Calculated properties

With LDA, we obtain for GaSiGe2 (space group P2) a V/N of 17.1 Å^3/atom.
With PBEsol, we obtain for HfGe4SiN8 (space group R3m) a V/N of 10.3 Å^3/atom.
Calculations on AlYN2 (space group P4/mmm) with PBEsol yield a bulk modulus K of 186 GPa.
With PBEsol, we obtain for Pd4FeDy (space group P-6m2) a magnetic moment per atom of 1.37 μ_B/atom.
Calculations on NiRuZrSi2 (space group I-4m2) with PBEsol (remark: doubtful: it includes the strain energy of another functional's geometry) yield a ΔHf of -0.82 eV per atom.
With PBEsol, we obtain for MgCdCu2O4 (space group Pm) a magnetic moment per atom of 0.15 μ_B/atom.
With PET-OMAD-S+D3(BJ) (machine-learned potential), we obtain for Ga3InTeSe3 (space group P3m1) (biaxially strained by +1.5% in the (0001) plane) a strain energy per atom of 3.392 meV per atom and an average in-plane stress (σxx + σyy)/2 (tensile > 0) of 1.406 GPa.
With PET-MAD-S 1.6+D3(BJ) (machine-learned potential), we obtain for GeC7 (space group P-43m) (biaxially strained by -0.5% in the (001) plane) a strain energy per atom of 0.935 meV per atom and an average in-plane stress (σxx + σyy)/2 (tensile > 0) of -4.210 GPa.
With LDA, we obtain for Pb2Ti2YSb (space group P4mm) (at a pressure of 2 GPa) a V/N of 24.0 Å^3/atom.
Calculations on L10 NiFe with LDA yield a magnetic moment per atom of 1.50 μ_B/atom. Experimentally, Fe0.5Ni0.5 (alloy, Fm-3m) has a saturation moment per atom of 1.69 μB (experimental value quoted from Swartzendruber et al.).
With LDA, we obtain for CoFeB2 (space group Amm2) a DOS within ~0.2 eV of EF of 0.668 states/eV per atom, a Fermi velocity averaged over the Fermi surface of 2.018 10⁵ m/s, a spin polarisation of the electronic states near the Fermi level of -34.37 % and a largest on-site spin moment of 0.838 μB.
With WC, we obtain for SnZrCa2O6 (space group P4/mmm) (remark: doubtful: it includes the strain energy of another functional's geometry) a ΔHf of -2.65 eV per atom.
With LDA, we obtain for Ga2SiTe (space group P3m1) ((0001)-plane biaxial strain: +2%, cell clamped out of plane) a minimum optical phonon frequency ω_min at the Γ point (imaginary modes negative) of 44.44 cm^-1.
Calculations on NiCu (space group P-6m2) with PBEsol yield a Fermi velocity averaged over the Fermi surface of 3.447 10⁵ m/s.
With r2SCAN, we obtain for V2PtNa6F18 (space group P1) a largest on-site spin moment of 0.960 μB.
With PBEsol, we obtain for Ti2SrBaO6 (space group Fm-3m) a ΔHf of -3.20 eV per atom.
Calculations on IrNiSi2 (space group P4mm) with r2SCAN yield a DOS within ~0.2 eV of EF of 0.367 states/eV per atom and a Fermi velocity averaged over the Fermi surface of 4.755 10⁵ m/s.
Calculations on Zn4MgO5 (space group R3m) (at a pressure of 20 GPa) with PBE yield an average electron effective mass of 0.20 m_e.
With PBE, we obtain for CoFe (space group P-6m2) (-1% biaxial strain in the (0001) plane) a magnetic moment per atom of 2.04 μ_B/atom. Experiment gives unstrained CoFe (Pm-3m) a saturation moment per atom of 2.5 μB (0 K).
With GLLB-SC, we obtain for NaCsCl2 (space group R-3m) a calculated smallest valence-to-conduction band gap at the same k-point of 8.951 eV.
Calculations on HgBaTe2 (space group R-3m) with PBE yield a C11 of 32.23 GPa, a C12 of 45.01 GPa, a C13 of 26.90 GPa, a C33 of 48.50 GPa and a C44 of -0.89 GPa.
Calculations on CoFeMn2 (space group Pmm2) with SCAN (remark: doubtful) yield a DOS within ~0.2 eV of EF of 1.103 states/eV per atom and a Fermi velocity averaged over the Fermi surface of 2.785 10⁵ m/s.
Calculations on SnHfZn2O6 (space group R3) with PBEsol yield a V/N of 11.4 Å^3/atom.
Calculations on CaCdMg2Se4 (space group Cm) with r2SCAN yield a V/N of 29.0 Å^3/atom.